ordered In0.5Ga0.5Se [R3m, No. 160], atomically thin sheet, 1-layer-thick film; r2SCAN; theoretical min. direct gap 2.072 eV
ordered Sn0.5Ge0.5Se [Pmc21, No. 26], atomically thin sheet, 3L; rev-vdW-DF2; theoretical min. direct gap 0.611 eV
wurtzite zinc telluride, (10-10) surface plane, 3.7 Å thick; HSE06@PBE; theoretical min. direct gap 3.075 eV; vs lab value: ZnTe (P63mc): band gap = 2.3 eV (nanostructure, micro-photoluminescence of single nanowires at room temperature)
Zn3SeTe2 [P3m1, No. 156], (11-20) surface plane, 4.2 Å thick; RPBE; theoretical min. direct gap 2.784 eV
In2AlAs3 [P3m1], (11-20) surface, 6.4 Å film; revPBE; theoretical min. direct gap 0.795 eV
BaCd2P2 [P-3m1, No. 164], (10-11) surface plane, 3.4 Å thick; PBE+D4; theoretical min. direct gap 1.109 eV; vs lab value: bulk BaCd2P2 (P-3m1): band gap = 1.51 eV (extrapolated with Varshni's formula, for 0 K, by photoluminescence)
ordered PbS0.8Se0.2 [R-3m, No. 166]; PBE; theoretical min. direct gap 0.475 eV
RbLaO2 [R-3m, No. 166], (11-20) surface plane, 7.5 Å thick; PBE+D3; theoretical min. direct gap 2.063 eV